Simulation summary

PET-OMat-S (machine-learned potential) gives Li2AlGaTe4 [Pc] a volume of 30.7 Å³/atom. r2SCAN-L gives monoclinic Mg2HgO3 [P2/m] (in the Mg2CdO3 lattice) a median energy of the optical transitions of 5.809 eV. HSE06 predicts that orthorhombic Nb2MoO8 [Cmm2] (ε_[010] = -1.2%, uniaxial) (remark: doubtful: two programs disagree under PBEsol) has a mean distance to the nearest neighbour of 1.823 Å, a shortest distance from Nb to its first shell of neighbours of 1.771 Å and a longest distance from Nb to its first shell of neighbours of 2.195 Å. HSE06 gives monoclinic Ag2CdSiS3Te [Cm] (+2.4% biaxial strain parallel to (001), zero out-of-plane strain) a calculated smallest direct gap of 1.633 eV, a hole mass (harmonic mean over directions) of 0.847 m_e, an energy relative to the unstrained cell of 8.713 meV/atom and a mean in-plane stress, positive in tension of 2.418 GPa. sX-LDA predicts that triclinic BaSc2Te4O12 [P-1] (-3.6% [100] uniaxial strain, lateral dimensions fixed) has an onset of strong absorption (10 per μm) of 4.752 eV, a reflectance at 589 nm of 11.13 %, a refractive index at 589 nm of 2.001, an extinction coefficient at 589 nm of 0.000, a refractive index at 193 nm of 2.375 and an extinction coefficient at 193 nm of 0.856. PBEsol gives tetragonal Sc3CoPt2 [P4/mmm] (P = 12 GPa) a volume of 15.3 Å³/atom. r2SCAN+D3(BJ) gives TaWMo2Se8 [Imm2] a density of states within about 0.4 eV of the Fermi level of 0.246 states/eV per atom. PBEsol gives rhombohedral SnZnGe2O6 [R3] (R3 site ordering, fraction of unlike pairs = 29%) a formation energy of -1.45 eV/atom. r²SCAN predicts that tetragonal tantalum digermanide [P4/nmm] has a formation energy of -0.13 eV/atom. rVV10 predicts that monoclinic C6H21AlN3P [Cc] has a calculated band gap of 4.28 eV. r²SCAN predicts that orthorhombic Sc10Sb3As5Te2 [Amm2] has a density of states within about 0.4 eV of the Fermi level of 0.261 states/eV per atom. PBEsol predicts that trigonal PbAs2O6 [P-31m] (P = 7.5 GPa) has a hole mass (harmonic mean over directions) of 0.606 m_e. HSE06 predicts that monoclinic Cu2HfSSe2 [C2/m] (ε_[010] = +2.4%, uniaxial) has a calculated band gap of 1.64 eV. vdW-DF3-opt1 predicts that Sc2Ag2Cu2InGa [P-4m2] has a calculated band gap of 0.00 eV. r2SCAN+rVV10 predicts that monoclinic Mn6Fe3Co2Ni [Cm] (+1.5% isotropic strain within the (001) plane) has a density of states within about 0.4 eV of the Fermi level of 1.300 states/eV per atom. GFN1-xTB (tight binding) gives 3R-MoSe2 [R3m] (-2% uniaxial strain along [0001]) (remark: doubtful: it relaxed to a cell whose proportions differ from the given one's by over 8%) an electron effective mass of 0.93 m_e. In experiments on MoSe2 (1H monolayer, P63/mmc), the electron mass is 0.8 m_e (monolayer, temperature dependence of Shubnikov-de Haas oscillation amplitude). PBEsol gives trigonal CdZn5Se4Te2 [P31m] (+1.6% biaxial strain parallel to (0001), zero out-of-plane strain) a hole mass (harmonic mean over directions) of 0.212 m_e, an energy relative to the unstrained cell of 4.738 meV/atom and a mean in-plane stress, positive in tension of 2.008 GPa. r²SCAN gives Hf3Zn5 [Pmmm] a formation energy of -0.18 eV/atom. r²SCAN predicts that monoclinic H4FeO2Cl2 [C2/m] (ε_[001] = +3%, uniaxial) (remark: doubtful: the cells may be in different spin or electronic states, so their differences needn't come from the stated change) has a lattice constant a of 7.250 Å, a lattice constant b of 8.364 Å, a density of 2.446 g/cm³, a mean distance to the nearest neighbour of 1.361 Å, a shortest distance from Fe to its first shell of neighbours of 2.032 Å and a longest distance from Fe to its first shell of neighbours of 2.032 Å. In the lab, H4FeO2Cl2 (C2/m) shows a = 7.352, b = 8.561, c = 3.637 Å (298 K, X-ray powder diffraction, on the paper's own axes). In the lab, unstrained H4FeO2Cl2 (C2/m) shows a density of 2.358 g/cm³. r²SCAN predicts that tetragonal Au4Zn2Al [I4/mmm] (+0.8% isotropic strain within the (001) plane) has a volume of 17.1 Å³/atom. PBEsol+DMFT gives monoclinic V2ReS6 [Cm] (ε_[010] = +0.75%, uniaxial) a largest lasting moment of a d shell in the paramagnet of 0.174 μB, a largest instantaneous moment of a d shell of 1.786 μB and a mass enhancement of the quasiparticles of 1.161. r²SCAN gives hexagonal ordered Cu5Al0.5In0.5 [P-62m] (-1% isotropic strain within the (0001) plane) a density of states within about 0.4 eV of the Fermi level of 0.268 states/eV per atom, an energy relative to the unstrained cell of 2.402 meV/atom and a mean in-plane stress, positive in tension of -3.136 GPa. rigid-ion Morse (force field) predicts that orthorhombic Mg2NiO3 [Immm] has a shear modulus (Hill average) of 105.6 GPa, a Young's modulus (Hill average) of 264.0 GPa, a Poisson's ratio (Hill average) of 0.250, a longitudinal speed of sound in a polycrystal of 8.331 km/s, a transverse speed of sound in a polycrystal of 4.809 km/s and an elastic Debye temperature of 752.7 K. PBEsol gives cubic MoReIrGe [F-43m] (in the MoMnIrGe lattice) a density of states within about 0.2 eV of the Fermi level of 0.938 states/eV per atom, a mean Fermi velocity of 2.982 10⁵ m/s, a shear modulus (Hill average) of 25.65 GPa, a Young's modulus (Hill average) of 75.24 GPa, an elastic constant C11 of 386.4 GPa and an elastic constant C12 of 369.3 GPa. rVV10 predicts that monoclinic C10H4I2N4S4 [P2_1/c] has a density of 2.422 g/cm³, a mean distance to the nearest neighbour of 1.378 Å, a lattice constant a of 13.04 Å, a lattice constant b of 5.326 Å, a lattice constant c of 11.34 Å and a β of the conventional cell of 101.8 °. rVV10 predicts that triclinic C10H18Br2N4S2Sn [P-1] (ε_[010] = +1.2%, uniaxial) (remark: doubtful: the cells may differ in a second way, such as a distortion that only some of them made, so their differences needn't come from the stated change) has a calculated band gap of 3.17 eV. HSE06 gives trigonal Y3P2Bi [P-3m1] a calculated band gap of 0.00 eV. mBJ gives orthorhombic PbMg2O3 [Immm] an electron effective mass of 0.35 m_e. MACE-MPA-0 (machine-learned potential) gives La3Sb2Te [P-3m1] a shear modulus (Hill average) of 27.28 GPa, a Young's modulus (Hill average) of 69.16 GPa, an elastic constant C11 of 84.84 GPa, an elastic constant C12 of 26.05 GPa, an elastic constant C13 of 38.53 GPa and an elastic constant C33 of 69.99 GPa. r²SCAN predicts that shandite-type Ni3In2Se2 (-1% isotropic strain within the (0001) plane) has a density of states within about 0.2 eV of the Fermi level of 0.510 states/eV per atom, an energy relative to the unstrained cell of 1.651 meV/atom and a mean in-plane stress, positive in tension of -1.462 GPa. rev-vdW-DF2 gives hexagonal GePBr [P6_3mc] (P = 2 GPa) (remark: without LO-TO splitting) a highest zone-center phonon of 342 cm-1. PET-OMAD-S (machine-learned potential) gives roquesite (copper indium disulfide) a volume of 20.8 Å³/atom. Experiment gives it a volume of 21.22 Å³/atom (diffraction).